{"compound": "magnesium orthosilicate", "space_group": "P-3m1", "method": "G0W0+BSE", "exciton binding energy (lowest direct state) [eV]": 0.769, "index of refraction n at a wavelength of 589 nm accounting for electron-hole attraction": 1.668, "experiment": "Mg2SiO4 (olivine): refractive index = 1.65 (at 589 nm, mean index)"}
{"compound": "Y2Ge2O7", "space_group": "C2/m", "method": "G0W0+BSE", "exciton binding energy (lowest direct state) [eV]": 0.716, "spectral position of the lowest-energy bright exciton [eV]": 6.204, "index of refraction n at a wavelength of 589 nm accounting for electron-hole attraction": 1.777, "experiment": "Y2Ge2O7 (P41212): refractive index = 1.84"}
{"compound": "thallium hexafluoroarsenate", "space_group": "R-3", "method": "G0W0+BSE", "exciton binding energy (lowest direct state) [eV]": 2.465, "spectral position of the lowest-energy bright exciton [eV]": 7.127, "index of refraction n at a wavelength of 589 nm accounting for electron-hole attraction": 1.585}
{"compound": "AlLa2O6Y", "space_group": "R-3", "method": "HSE06+BSE", "remark": "doubtful", "exciton binding energy (lowest direct state) [eV]": 0.583, "spectral position of the lowest-energy bright exciton [eV]": 5.628, "index of refraction n at a wavelength of 589 nm accounting for electron-hole attraction": 2.124}
{"compound": "LiIO3", "space_group": "P63", "system": "at 2.5 GPa", "method": "HSE06+BSE", "exciton binding energy (lowest direct state) [eV]": 0.851, "spectral position of the lowest-energy bright exciton [eV]": 4.241, "index of refraction n at a wavelength of 589 nm accounting for electron-hole attraction": 2.163, "experiment": "LiIO3 (hexagonal, P63) at ambient pressure: refractive index = 1.883 (at 633 nm)"}
{"compound": "LaRbS2", "space_group": "R3m", "system": "in the unit cell of CsLaS2", "method": "HSE06+BSE", "remark": "doubtful", "exciton binding energy (lowest direct state) [eV]": 0.692, "spectral position of the lowest-energy bright exciton [eV]": 3.179, "index of refraction n at a wavelength of 589 nm accounting for electron-hole attraction": 2.376}
{"compound": "MgO5Zr2", "space_group": "Cmcm", "method": "HSE06+BSE", "exciton binding energy (lowest direct state) [eV]": 0.869, "spectral position of the lowest-energy bright exciton [eV]": 5.474, "index of refraction n at a wavelength of 589 nm accounting for electron-hole attraction": 2.015}
{"compound": "BiCs2F5O", "space_group": "I4mm", "method": "G0W0+BSE", "exciton binding energy (lowest direct state) [eV]": 3.342}
{"compound": "Ba2AlTaO6", "space_group": "Fm-3m", "system": "at 15 GPa", "method": "G0W0+BSE", "exciton binding energy (lowest direct state) [eV]": 0.697, "index of refraction n at a wavelength of 589 nm accounting for electron-hole attraction": 2.195}
{"compound": "MnMgC2O6", "space_group": "R-3", "method": "HSE06+BSE", "exciton binding energy (lowest direct state) [eV]": 1.551, "spectral position of the lowest-energy bright exciton [eV]": 4.896, "index of refraction n at a wavelength of 589 nm accounting for electron-hole attraction": 1.710}
{"compound": "Br4CaCsRb", "space_group": "I4mm", "system": "in the unit cell of CsRbCaCl4", "method": "HSE06+BSE", "exciton binding energy (lowest direct state) [eV]": 0.818, "spectral position of the lowest-energy bright exciton [eV]": 5.081, "index of refraction n at a wavelength of 589 nm accounting for electron-hole attraction": 1.913}
{"compound": "Ca2Hf3O8", "space_group": "C2/m", "system": "+1.5% shear deformation between [100] and [010]", "method": "HSE06+BSE", "exciton binding energy (lowest direct state) [eV]": 0.800, "spectral position of the lowest-energy bright exciton [eV]": 5.235, "index of refraction n at a wavelength of 589 nm accounting for electron-hole attraction": 2.011}
{"compound": "zircon-type lutetium orthovanadate", "system": "+2.4% strain applied along the [001] axis", "method": "HSE06+BSE", "remark": "doubtful", "exciton binding energy (lowest direct state) [eV]": 1.033, "spectral position of the lowest-energy bright exciton [eV]": 3.917, "index of refraction n at a wavelength of 589 nm accounting for electron-hole attraction": 2.204}
{"compound": "H6LiLuRu", "space_group": "F-43m", "method": "HSE06+BSE", "remark": "doubtful", "exciton binding energy (lowest direct state) [eV]": 0.634, "index of refraction n at a wavelength of 589 nm accounting for electron-hole attraction": 2.432}
{"compound": "CaHf2O7Zr", "space_group": "C2", "system": "(001)-plane biaxial strain: +2%", "method": "HSE06+BSE", "exciton binding energy (lowest direct state) [eV]": 0.895, "spectral position of the lowest-energy bright exciton [eV]": 5.303, "index of refraction n at a wavelength of 589 nm accounting for electron-hole attraction": 2.013}
{"compound": "ordered BBr0.5I2.5", "space_group": "Pm", "method": "HSE06+BSE", "exciton binding energy (lowest direct state) [eV]": 2.228, "spectral position of the lowest-energy bright exciton [eV]": 2.859}
{"compound": "aluminum niobate", "space_group": "F-43m", "method": "HSE06+BSE", "exciton binding energy (lowest direct state) [eV]": 3.182, "spectral position of the lowest-energy bright exciton [eV]": 3.866, "index of refraction n at a wavelength of 589 nm accounting for electron-hole attraction": 1.630}
{"compound": "chlorogermane", "space_group": "Cmc21", "system": "at 1.5 GPa", "method": "G0W0+BSE", "exciton binding energy (lowest direct state) [eV]": 1.012, "spectral position of the lowest-energy bright exciton [eV]": 6.927, "index of refraction n at a wavelength of 589 nm accounting for electron-hole attraction": 1.778}
{"compound": "Br6HfRb2", "space_group": "Fm-3m", "method": "HSE06+BSE", "exciton binding energy (lowest direct state) [eV]": 1.474, "spectral position of the lowest-energy bright exciton [eV]": 3.416, "index of refraction n at a wavelength of 589 nm accounting for electron-hole attraction": 2.030}
{"compound": "BiHfLaO6", "space_group": "P312", "method": "HSE06+BSE", "remark": "doubtful", "exciton binding energy (lowest direct state) [eV]": 0.806, "index of refraction n at a wavelength of 589 nm accounting for electron-hole attraction": 2.166}
{"compound": "ClFeO6Rb", "space_group": "P312", "method": "HSE06+BSE", "exciton binding energy (lowest direct state) [eV]": 1.773, "spectral position of the lowest-energy bright exciton [eV]": 2.458}
{"compound": "silicon tetrabromide", "space_group": "I-42m", "method": "HSE06+BSE", "exciton binding energy (lowest direct state) [eV]": 2.300, "spectral position of the lowest-energy bright exciton [eV]": 4.196, "index of refraction n at a wavelength of 589 nm accounting for electron-hole attraction": 1.811}
{"compound": "sulfur dioxide", "space_group": "P21", "method": "HSE06+BSE", "exciton binding energy (lowest direct state) [eV]": 4.066, "spectral position of the lowest-energy bright exciton [eV]": 3.485}
{"compound": "selenium dioxide", "space_group": "Pmc21", "method": "HSE06+BSE", "exciton binding energy (lowest direct state) [eV]": 1.253, "spectral position of the lowest-energy bright exciton [eV]": 4.266, "index of refraction n at a wavelength of 589 nm accounting for electron-hole attraction": 2.120, "experiment": "SeO2 (P42/mbc): refractive index = 1.76 (at 589 nm)"}
{"compound": "F6Fr3Sc", "space_group": "I4/m", "system": "in the unit cell of Fr3LuF6", "method": "HSE06+BSE", "exciton binding energy (lowest direct state) [eV]": 1.671, "spectral position of the lowest-energy bright exciton [eV]": 6.282, "index of refraction n at a wavelength of 589 nm accounting for electron-hole attraction": 1.590}
{"compound": "AlCl2GaO2", "space_group": "Pmm2", "system": "in the unit cell of AlInO2Cl2", "method": "HSE06+BSE", "exciton binding energy (lowest direct state) [eV]": 0.924, "spectral position of the lowest-energy bright exciton [eV]": 4.764, "index of refraction n at a wavelength of 589 nm accounting for electron-hole attraction": 1.876}
{"compound": "F6MoNaTl2", "space_group": "Fm-3m", "system": "(111)-plane biaxial strain: +2%", "method": "G0W0+BSE", "exciton binding energy (lowest direct state) [eV]": 2.528}
{"compound": "F3O3Rb3W", "space_group": "R3", "system": "in the unit cell of K3WO3F3", "method": "HSE06+BSE", "exciton binding energy (lowest direct state) [eV]": 3.174, "spectral position of the lowest-energy bright exciton [eV]": 4.614, "index of refraction n at a wavelength of 589 nm accounting for electron-hole attraction": 1.719}
{"compound": "La3LuO6", "space_group": "P3m1", "system": "+3.6% uniaxial strain along [0001]", "method": "HSE06+BSE", "remark": "doubtful", "exciton binding energy (lowest direct state) [eV]": 0.569, "index of refraction n at a wavelength of 589 nm accounting for electron-hole attraction": 2.161}
{"compound": "anatase TiO2", "space_group": "I41/amd", "system": "+1% biaxial strain in the (100) plane", "method": "HSE06+BSE", "exciton binding energy (lowest direct state) [eV]": 0.337, "spectral position of the lowest-energy bright exciton [eV]": 3.608, "index of refraction n at a wavelength of 589 nm accounting for electron-hole attraction": 2.563, "experiment": "TiO2 (I41/amd): exciton binding = 0.18 eV (for the direct exciton, relative to the direct gap, at 20 K, by photoemission and ellipsometry, on an n-doped single crystal); unstrained TiO2 (anatase, I41/amd): refractive index = 2.54 (at 589 nm, mean of principal indices)"}
{"compound": "sodium yttrium sulfide", "space_group": "R-3m", "method": "HSE06+BSE", "exciton binding energy (lowest direct state) [eV]": 0.553, "spectral position of the lowest-energy bright exciton [eV]": 3.543, "index of refraction n at a wavelength of 589 nm accounting for electron-hole attraction": 2.471}
{"compound": "MgHfO3", "space_group": "Cmcm", "method": "HSE06+BSE", "exciton binding energy (lowest direct state) [eV]": 0.594, "index of refraction n at a wavelength of 589 nm accounting for electron-hole attraction": 2.107}